Computed values

At the r²SCAN+rVV10+SOC level, InAlGa4As2Sb4 in C2, #5 shows an energy of mixing from Ga2AlAsSb2 and Ga2InAsSb2 in the Imm2 structure of -0.344 meV/atom.

At the rev-vdW-DF2 level, Pb2HgI4 in C2/m, #12 shows a mean electron mass of 0.34 m_e.

According to DFT (PBEsol), Zn3HgCa2O6 in P3m1, #156 has an energy of formation of -1.64 eV/atom.

According to HSE06 hybrid DFT, Ti4GaSn in P-6m2 has a density of states within about 0.2 eV of the Fermi level of 0.555 states/eV per atom, a shear modulus (Hill average) of 72.14 GPa, a Young's modulus (Hill average) of 182.9 GPa, an elastic constant C11 of 236.8 GPa, an elastic constant C12 of 120.7 GPa and an elastic constant C13 of 50.49 GPa.

At the DFT (PBEsol) level, Mo2W in P4/nmm, #129 (using the TaMo2 cell parameters) shows a phonon-limited resistivity at 300 K of 7.0 μΩ cm.

At the DFT-LDA level, AuCa2P in Fm-3m, #225 shows a volume of 21.1 Å³/atom.

At the HSE06 hybrid DFT level, Ga2AgAu2La in P-3m1, #164 shows a calculated band gap of 0.00 eV.

According to r²SCAN+SOC, Pt3NaB in P6/mmm, #191 has a density of states within about 0.2 eV of the Fermi level of 0.291 states/eV per atom.

According to DFT (PBEsol), Sr6Ag3AlSn2 in C2 has a density of states within about 0.4 eV of the Fermi level of 0.703 states/eV per atom, a highest zone-centre vibration of the computed cell of 221.8 cm⁻¹ and an energy of mixing from Sr2AgAl and Sr2AgSn in the Amm2 structure of -3.856 meV/atom.

In the lab, LaSF (P4/nmm) shows an optical gap of 2.8 eV (at an unstated temperature). At the HSE06 hybrid DFT level, PbFCl-type LaSF shows a calculated smallest direct gap of 2.338 eV.

According to HSE06 hybrid DFT, Nb2IrCu in P4/mmm (remark: doubtful: it includes the strain energy of another functional's geometry) has an energy of formation of -0.23 eV/atom.

At the r2SCAN meta-GGA level, Ag3Zn2Mg3 in P-62m, #189 shows a volume of 17.7 Å³/atom.

According to vdW-DF-cx, MnTi3Co4 in Im-3m, #229 has a net moment of 0.75 μB/atom.

At the PET-OMAD-S (machine-learned potential) level, LuMgNO in P4/mmm, #123 shows a shear modulus (Hill average) of 148.2 GPa, a Young's modulus (Hill average) of 352.0 GPa, an elastic constant C11 of 407.3 GPa, an elastic constant C12 of 59.49 GPa, an elastic constant C13 of 105.8 GPa and an elastic constant C33 of 333.1 GPa.

At the DFT (PBEsol) level, Ir3Na3Se5S in Cm, #8 (remark: doubtful) shows a hole mass (harmonic mean over directions) of 0.934 m_e.

According to HSE06 hybrid DFT, AlLa5 in Cmmm, #65 has a density of states within about 0.2 eV of the Fermi level of 1.011 states/eV per atom.